First-principles data

formula	space group	experimental value	method	cell volume per atom [Å3/atom]
Ca2Au3Zn4Ga	P-4m2	-	DFT-r2SCAN	19.6
TaPt12Al3	P4/mmm	-	DFT-r2SCAN	15.0
orthorhombic ZnH2SBr2	Cmc2_1	-	r²SCAN+rVV10	22.4
orthorhombic SnO (tin monoxide)	Pca2_1	SnO (P4/nmm): volume = 17.46 Å³/atom (diffraction)	r²SCAN+rVV10	19.0
tetragonal MgVPt14	P4/mmm	-	DFT-r2SCAN	15.1
orthorhombic MoPt2Si3	Pmc2_1	volume = 14.57 Å³/atom (293 K, diffraction)	DFT-r2SCAN	14.7
monoclinic NaCo(CO3)(PO4)	P2_1	-	r²SCAN+U	12.4
triclinic C3H4KN9O3	P-1	volume = 11.72 Å³/atom (200 K, diffraction)	r²SCAN+rVV10	10.9
Ni9PtGe2	P4/mmm	-	DFT-r2SCAN	11.3
monoclinic In5Bi2	C2/m	-	r²SCAN+rVV10	29.2
tetragonal Nb6VCu	I4/mmm	-	DFT-r2SCAN	16.8
tetragonal FeNiIr2	I-4m2	-	DFT-r2SCAN	12.9